{"formula": "BaNi₂V₂O₈ (barium nickel vanadate)", "sg": "R3̄", "case": "(011̄5) surface, top layer O, then 2 O, from the bulk band edges", "xc": "hybrid DFT (HSE06)", "E_vac − E_CBM [eV]": 3.78}
{"formula": "spinel MgRh₂O₄", "case": "(100) surface, top layer a half layer of Mg, then 2 O, from the bulk band edges", "xc": "hybrid DFT (HSE06)", "E_vac − E_CBM [eV]": 2.26}
{"formula": "Ba₃MnNb₂O₉ (barium manganese niobate)", "sg": "P3̄m1", "case": "(101̄1) surface, top layer a half layer of MnO₂, then BaO, from the bulk band edges", "xc": "r²SCAN+U", "E_vac − E_CBM [eV]": 2.02}
{"formula": "B1 strontium selenide", "case": "(110) surface, top layer SrSe, then SrSe, from the bulk band edges", "xc": "hybrid DFT (HSE06)", "E_vac − E_CBM [eV]": 2.03, "observed": "SrSe (Fm-3m): electron affinity 1.77 eV (temperature dependence of conductivity and thermionic emission)"}
{"formula": "BiTa₃O₉", "sg": "P2₁/m", "case": "(102̄) surface, top layer 2 O, then 2 O and O, from the bulk band edges", "xc": "hybrid DFT (HSE06)", "E_vac − E_CBM [eV]": 4.21}
{"formula": "LaYS₃ (lanthanum yttrium sulfide)", "sg": "P2₁/m", "case": "(001) surface, top layer S, then Y, from the bulk band edges", "xc": "DFT (r2SCAN)", "E_vac − E_CBM [eV]": 4.17}
{"formula": "rhombohedral holmium oxyfluoride", "case": "(101̄1) surface, top layer F, then Ho, from the bulk band edges", "xc": "DFT (r2SCAN)", "remark": "4f levels left out", "E_vac − E_CBM [eV]": 1.91}
{"formula": "K₄HgAs₂", "sg": "R3̄m", "case": "(101̄1) surface, top layer K, then K and As, from the bulk band edges", "xc": "hybrid DFT (HSE06)", "E_vac − E_CBM [eV]": 1.16}
{"formula": "Ag₂FeSnSe₄", "sg": "Pmn2₁", "case": "(110) surface, top layer FeSe, then Se, from the bulk band edges", "xc": "r²SCAN+rVV10", "E_vac − E_CBM [eV]": 4.91}
{"formula": "Ag₃InGa₂Se₆", "sg": "I4̄", "case": "(103) surface, top layer 3 Ag, then Se, from the bulk band edges", "xc": "hybrid DFT (HSE06)", "E_vac − E_CBM [eV]": 4.55}
{"formula": "ZnInAlO4", "sg": "Cmcm", "case": "(110) surface, ending in ZnAl over O, from the bulk band edges", "xc": "DFT (r2SCAN)", "E_vac − E_CBM [eV]": 4.07}
{"formula": "LaCrO3", "sg": "R-3c", "case": "(10-14) surface, ending in O over LaCrO, from the bulk band edges", "xc": "hybrid DFT (HSE06)", "E_vac − E_CBM [eV]": 1.85}
{"formula": "KAuF₆ (potassium hexafluoroaurate)", "sg": "R3̄m", "case": "(112̄0) surface, top layer 2 F, then KAuF₂, from the bulk band edges", "xc": "DFT (r2SCAN)", "E_vac − E_CBM [eV]": 6.84}
{"formula": "LaS2", "sg": "Pnma", "case": "(201) surface, ending in S over S and 2 S, from the bulk band edges", "xc": "DFT (r2SCAN)", "E_vac − E_CBM [eV]": 3.80}
{"formula": "Sr5Zr3F22", "sg": "P21212", "case": "(010) surface, ending in F (out of 4 F) over SrZrF, 3 F (out of 4 F), 5 F, F, Sr3Zr, F, 5 F, 4 F, SrZrF, SrZrF, 4 F and 5 F, from the bulk band edges", "xc": "hybrid DFT (HSE06)", "E_vac − E_CBM [eV]": 2.37}
{"formula": "Cu₂ZnSiS₄ (copper zinc silicon sulfide)", "sg": "Pmn2₁", "case": "(230) surface, top layer a half layer of Cu₂ZnSiS₄, then Cu₂ZnSiS₄, from the bulk band edges", "xc": "hybrid DFT (HSE06)", "E_vac − E_CBM [eV]": 3.14}
{"formula": "Sr₃CuIrO₆", "sg": "C2/c", "case": "(110) surface, top layer Cu, then O, from the bulk band edges", "xc": "DFT (r2SCAN)", "E_vac − E_CBM [eV]": 3.45}
{"formula": "CuHg₂AlS₄", "sg": "I4̄", "case": "(110) surface, top layer a half layer of CuHg, then S, from the bulk band edges", "xc": "hybrid DFT (HSE06)", "E_vac − E_CBM [eV]": 5.51}
{"formula": "Na2Zn2O3", "sg": "P21/c", "case": "(10-2) surface, ending in Na over Zn, from the bulk band edges", "xc": "hybrid DFT (HSE06)", "E_vac − E_CBM [eV]": 1.82}
{"formula": "Cu₃PSe₃S", "sg": "Cm", "case": "(001) surface, top layer a half layer of Cu, then 2 Se, from the bulk band edges", "xc": "hybrid DFT (HSE06)", "E_vac − E_CBM [eV]": 3.76}
{"formula": "Mg₂ZrO₄", "sg": "C2/m", "case": "(111̄) surface, top layer O, then O and Mg, from the bulk band edges", "xc": "DFT (r2SCAN)", "E_vac − E_CBM [eV]": 1.82}
{"formula": "Cs₂Cu₃ZrF₁₂", "sg": "R3̄m", "case": "(0001) surface, top layer 3 F, then 3 Cu, from the bulk band edges", "xc": "hybrid DFT (HSE06)", "E_vac − E_CBM [eV]": 3.49}
{"formula": "Ba₂CaIn₂P₄", "sg": "C2/m", "case": "(001) surface, top layer Ba, then P, from the bulk band edges", "xc": "r²SCAN+rVV10", "remark": "The ionisation energy lies outside the usual range, so it may be wrong", "E_vac − E_CBM [eV]": 0.97}
{"formula": "C4H6MnO6", "sg": "P212121", "case": "(001) surface, ending in H (out of H3O2) over H2O2 (out of H3O2) and MnO, from the bulk band edges", "xc": "r²SCAN+U+rVV10", "E_vac − E_CBM [eV]": 1.35}